First-principles data

Formula & Symmetry & Case & Theory & Bulk modulus B [GPa] & observed \\
\hline
rhombohedral copper scandium oxide & - & - & PBEsol & 149 & - \\
IrCuAl & F-43m & - & PET-OMAD-S (machine-learned potential) & 171 & - \\
W & Im-3m & - & PET-OMAD-S (machine-learned potential) & 295 & bulk modulus 323 GPa \\
α-tin & - & +0.8% biaxial strain in the (110) plane & PBEsol & 40 & unstrained Sn (diamond cubic (alpha), Fd-3m): bulk modulus 43 GPa \\
rock-salt scandium antimonide & Fm-3m, cubic & - & PET-OMAD-S (machine-learned potential) & 68 & bulk modulus 58 GPa \\
α-chromium & - & at 6 GPa & PET-OMAD-S (machine-learned potential) & 274 & Cr (Im-3m) at ambient pressure: bulk modulus 160 GPa (298 K) \\
ZrWN & P3m1, trigonal & on the lattice of ZrWC & PET-OMat-S (machine-learned potential) & 188 & - \\
MgCdZnTe3 & P3m1, trigonal & - & PBEsol & 42 & - \\